Task: estimate the PBE+U+D3(BJ) result for beta-copper(II) pyrophosphate (C2/m) (+1% equibiaxial strain in (100)) (remark: not the ground state).
Answer: largest local magnetic moment (spin contribution) 0.762 Bohr magnetons

Task: estimate the r2SCAN result for KMnF3 (Imma).
Answer: largest local magnetic moment (spin contribution) 4.590 Bohr magnetons
Experimentally, KMnF3 (Pnma) has an ordered moment of 4.8 μB (for Mn, give or take 0.2, at 10 K, by neutron diffraction, on a powder).

Task: estimate the PBE result for EuIn$_2$Si$_2$ (P4mm) (constrained to the CaIn$_2$Si$_2$ lattice).
Answer: largest local magnetic moment (spin contribution) 6.757 Bohr magnetons

Task: estimate the WC result for Mn2SeTe (P2/m).
Answer: largest local magnetic moment (spin contribution) 4.289 Bohr magnetons